compound	space group	case	method	result	experiment
tetragonal CaTiO3	-	+1.5% strain applied along the [100] axis	PET-MAD-S 1.6 (machine-learned potential)	mean atomic volume 11 A^3/atom	unstrained CaTiO3 (I4/mcm): volume = 11.76 Å³/atom (298 K, diffraction)
ordered W0.5Mo0.5Se2	-	ultrathin sheet	optB88-vdW	EA 4.0 eV	-
rock-salt InN	Fm-3m, No. 225	-	LDA	bulk modulus K 183 GPa	bulk modulus = 163 GPa (rock-salt, high-pressure phase, zero-pressure value, energy-dispersive XRD)
Na3ScCl6	P21/c	-0.8% biaxial strain in the (001) plane	BLYP	calculated VBM–CBM gap 4.0 eV	-